Relaxed structures from a DFT study of Ag on Sc's site in Sc2O3 (Ia-3)

They can include metastable forms and reference structures, such as a clean host or a free molecule. Learned potentials proposed many of the starting structures, and made any amorphous part.

A periodic cell (AgO48Sc31, charge +2), relaxed in DD-RSH-CAM:
80
Lattice="0 0 -9.8336 0 9.8336 0 9.8336 0 0" pbc="T T T"
Sc 2.473 2.813 -9.796
Sc 2.574 7.664 -9.794
O 3.537 1.297 -8.894
O 6.281 3.645 -8.888
O 1.396 6.216 -8.881
O 8.505 8.642 -8.927
O 5.862 6.318 -8.55
O 1.271 8.923 -8.587
O 6.208 0.959 -8.453
O 0.935 3.526 -8.524
O 3.61 3.974 -8.455
O 8.54 5.914 -8.466
O 3.966 8.46 -8.522
O 8.712 1.604 -8.428
Sc 4.913 2.474 -7.713
Sc 0.006 7.363 -7.735
Sc 2.822 0.04 -7.37
Sc 2.118 4.934 -7.369
Sc 7.025 4.939 -7.372
Sc 7.679 9.813 -7.327
Sc 4.908 7.364 -7.018
Sc 0.062 2.535 -6.938
O 1.294 0.941 -6.301
O 8.549 3.993 -6.294
O 3.621 5.865 -6.301
O 6.203 8.89 -6.301
O 3.969 1.384 -6.213
O 5.867 3.543 -6.216
O 0.94 6.319 -6.216
O 8.878 8.454 -6.231
O 8.448 1.301 -5.899
O 6.29 6.218 -5.866
O 3.521 8.55 -5.863
O 1.403 3.641 -5.839
Sc 4.915 -0.001 -4.919
Sc 9.832 0 -4.919
Sc 2.474 2.115 -4.908
Sc 7.364 2.812 -4.923
Sc 4.915 4.917 -4.92
Sc 9.833 4.917 -4.919
Sc 2.467 7.02 -4.916
Sc 7.357 7.718 -4.931
O 6.311 1.283 -3.975
O 3.541 3.615 -3.973
O 8.428 6.193 -3.999
O 1.383 8.532 -3.939
O 0.953 1.38 -3.607
O 8.892 3.514 -3.622
O 3.965 6.29 -3.622
O 5.862 8.449 -3.625
O 3.628 0.943 -3.537
O 6.21 3.968 -3.538
O 1.282 5.84 -3.544
O 8.537 8.891 -3.538
Sc 9.77 7.299 -2.9
Sc 4.923 2.469 -2.821
Sc 2.152 0.02 -2.512
Sc 2.806 4.894 -2.467
Sc 7.713 4.898 -2.469
Sc 7.01 9.792 -2.468
Sc 9.825 2.47 -2.104
Sc 4.918 7.359 -2.125
O 1.291 3.919 -1.373
O 6.221 5.859 -1.384
O 1.119 8.23 -1.41
O 3.623 8.874 -1.386
O 8.56 0.911 -1.251
O 5.864 1.373 -1.317
O 3.969 3.515 -1.289
O 8.896 6.306 -1.315
O 8.436 3.617 -0.958
O 3.55 6.188 -0.95
O 1.326 1.191 -0.911
O 6.294 8.536 -0.944
Sc 4.916 0 -0.002
Ag 9.832 -0.001 -0.003
Sc 7.257 2.169 -0.045
Sc 4.916 4.917 -0.002
Sc 9.833 4.917 -0.003
Sc 7.359 7.021 -0.043

A periodic cell (AgO48Sc31, charge -2), relaxed in DD-RSH-CAM with forces of up to 0.12 eV/Å left:
80
Lattice="0 0 -9.8336 0 9.8336 0 9.8336 0 0" pbc="T T T"
Sc 7.365 7.013 -9.808
Sc 2.448 7.705 -9.807
O 3.508 1.285 -8.885
O 6.27 3.616 -8.905
O 1.38 6.156 -8.9
O 8.235 8.406 -8.671
O 6.155 0.932 -8.453
O 0.95 3.511 -8.547
O 3.622 3.969 -8.451
O 8.53 5.788 -8.458
O 5.843 6.264 -8.53
O 4.035 8.448 -8.538
O 8.688 1.563 -8.434
O 1.397 8.687 -8.272
Sc 4.899 2.438 -7.74
Sc 9.807 7.385 -7.709
Sc 7.706 0.027 -7.386
Sc 2.095 4.902 -7.393
Sc 7.015 4.887 -7.387
Sc 2.793 9.797 -7.388
Sc 9.8 2.449 -7.039
Sc 4.934 7.38 -7.024
O 1.286 0.949 -6.325
O 8.524 3.979 -6.278
O 3.623 5.851 -6.306
O 6.209 8.896 -6.277
O 3.967 1.38 -6.213
O 5.848 3.525 -6.212
O 0.927 6.272 -6.217
O 8.895 8.447 -6.156
O 1.382 3.623 -5.864
O 6.304 6.208 -5.858
O 3.556 8.523 -5.856
O 8.45 1.296 -5.801
Sc 2.439 2.094 -4.934
Sc 7.38 2.809 -4.902
Sc 4.915 4.915 -4.919
Sc 9.831 4.908 -4.924
Sc 2.446 7.016 -4.944
Sc 7.386 7.736 -4.905
Sc 4.91 9.832 -4.926
Sc 9.829 9.831 -4.918
O 6.263 1.305 -3.99
O 3.525 3.623 -3.985
O 8.447 6.202 -3.983
O 1.374 8.53 -4.044
O 0.932 1.381 -3.678
O 3.615 0.928 -3.563
O 8.896 3.555 -3.625
O 1.304 5.843 -3.57
O 3.975 6.303 -3.625
O 5.851 8.45 -3.63
O 6.207 3.973 -3.532
O 8.539 8.878 -3.508
Sc 4.886 2.447 -2.818
Sc 0.025 7.364 -2.819
Sc 7.014 0.028 -2.466
Sc 2.809 4.934 -2.453
Sc 7.734 4.926 -2.449
Sc 2.125 9.809 -2.448
Sc 0.028 2.447 -2.127
Sc 4.928 7.387 -2.098
O 8.406 1.165 -1.596
O 1.296 4.034 -1.384
O 6.202 5.85 -1.386
O 1.163 8.236 -1.428
O 3.677 8.896 -1.386
O 5.787 1.376 -1.303
O 3.978 3.556 -1.31
O 8.877 6.323 -1.295
O 1.563 1.399 -1.145
O 6.325 8.54 -0.955
O 8.447 3.677 -0.938
O 3.557 6.209 -0.938
Ag 9.691 9.692 -0.142
Sc 7.384 2.125 -0.024
Sc 2.448 2.795 -0.033
Sc 4.907 4.91 -0.001
Sc 9.83 4.915 -0.003
Sc 4.915 9.83 -0.003
